| crystal | symmetry | case | method | remark | result | experimental value |
|---|---|---|---|---|---|---|
| CaPtH4 | No. 71 | (001)-oriented surface, 10.2 Å thick film | GGA-PBEsol | - | calculated smallest direct gap 1.478 eV | - |
| ordered CoSn<sub>0.5</sub>Ge<sub>0.5</sub>(0 1 0) slab | No. 14 | 9.4 Å thick | GGA-PBEsol | - | calculated band gap 0.00 eV | - |
| Ti<sub>4</sub>Ta<sub>4</sub>C<sub>7</sub>N | No. 43 | well-separated dopants | r²SCAN | - | density of states within about 0.4 eV of the Fermi level 0.283 states/eV per atom | - |
| Ru4Co9Cu | P3m1 | - | LDA | doubtful: it includes the strain energy of another functional's geometry | energy of formation 0.15 eV/atom | - |
| Nb<sub>2</sub>CoIr | No. 31 | - | TASK | - | density of states within about 0.4 eV of the Fermi level 0.639 states/eV per atom | - |
| Rb<sub>2</sub>IBrF<sub>2</sub> | No. 63 | - | r²SCAN-L | - | hole mass (harmonic mean over directions) 1.838 m_e | - |
| TaW<sub>2</sub>S<sub>6</sub> | No. 8 | 2D slab, 1L | r²SCAN+D3(BJ) | - | calculated band gap 0.00 eV | - |
| LaVO<sub>4</sub>(0 0 1) slab | No. 88 | 8.9 Å thick | HSE | - | surface energy 0.62 J/m2 | - |
| rock salt ZrC | - | iridium-on-zirconium substitution, substitution level 1/16 | SG4 | - | density of states within about 0.4 eV of the Fermi level 0.282 states/eV per atom | - |
| Ti5Al2C2N | R-3m | Sn substituting for Ti (next to 3 C), 1 in 20 | SOGGA | doubtful: it includes the strain energy of another functional's geometry | substitution energy 3.88 eV | - |
| MgAg<sub>2</sub>GeS<sub>4</sub> | No. 31 | lead-on-silver substitution, 6.25% Pb-doped | optB88-vdW | doubtful: the cell may not be fully relaxed | calculated widest gap near the Fermi level 1.107 eV | - |
| Ti<sub>5</sub>NbCN<sub>5</sub> | No. 156 | neutral native carbon interstitial, supercell size: 48 atoms | optB88-vdW | - | density of states within about 0.4 eV of the Fermi level 0.388 states/eV per atom | - |
| SrNi<sub>2</sub>Ga<sub>2</sub> | - | (001)-oriented slab, approximately 9 Å thick, indexed in the ordered unit cell, with Au on the outermost Ni sites | HSE | - | density of states within about 0.2 eV of the Fermi level 0.443 states/eV per atom | - |
| PdAg<sub>3</sub>(1 0 0) slab | No. 59 | 11.6 Å thick | HSE | doubtful: it includes the strain energy of another functional's geometry | surface energy 0.88 J/m2 | - |
| MgCdZn4O6 | C2/m | (100) surface, 6.5 Å film | HSE | - | calculated band gap 2.21 eV | - |
| Mn<sub>3</sub>Ga<sub>4</sub>(0001) slab | No. 166 | 13.0 Å thick | GGA-PBEsol | - | mean distance to the nearest neighbour 2.468 Å; distance between the film's outermost nuclei 11.43 Å; shortest distance between two atoms 2.420 Å | - |
| Ta<sub>3</sub>Cr(1 1 0) slab | No. 123 | 4.5 Å thick | GGA-PBEsol | doubtful | density of states within about 0.2 eV of the Fermi level 1.502 states/eV per atom | - |
| Cs<sub>2</sub>ZnSi | No. 63 | - | GGA-PBEsol | - | volume 36.0 Å³/atom | - |
| CaLa<sub>2</sub>ThN<sub>4</sub>(1 0 0) slab | No. 139 | 10.2 Å thick | HSEsol | - | electron affinity 1.33 eV | - |
| TiNi<sub>4</sub>Cu<sub>3</sub> | No. 139 | - | PET-OMat-S (machine-learned potential) | - | shear modulus (Hill average) 66.95 GPa; Young's modulus (Hill average) 177.8 GPa; elastic constant C11 237.6 GPa; elastic constant C12 130.0 GPa; elastic constant C13 152.4 GPa; elastic constant C33 202.8 GPa | - |
| Hf<sub>2</sub>WAl<sub>3</sub> | No. 166 | - | HSE | - | elastic constant C33 291.2 GPa; elastic constant C44 121.6 GPa; Poisson's ratio (Hill average) 0.222; longitudinal speed of sound in a polycrystal 5.469 km/s; transverse speed of sound in a polycrystal 3.270 km/s; elastic Debye temperature 415.1 K | - |
| Ca3CoMnO6 | R-3c | neutral Co vacancy, 44-atom cell | LDA | doubtful: the moment doesn't fit the electron count, so bands are partly filled on this k-mesh | calculated widest gap near the Fermi level 0.668 eV; calculated gap between filled and empty levels 0.000 eV | Ca3CoMnO6 (R-3c): band gap 1.73 eV (film, UV-visible absorption) |
| CuZn2GaSe4 | R3m | neutral Zn vacancy (site 2 of 2), 32-atom cell, from the pure elements | r²SCAN+D4 | - | defect formation energy 0.17 eV | - |
| double perovskite MgLa<sub>2</sub>PtO<sub>6</sub> | - | copper-on-magnesium substitution, substitution level 1/4 | r²SCAN+D3(BJ) | - | net spin moment of the cell 1 μB; largest spin moment on one atom 0.638 μB | - |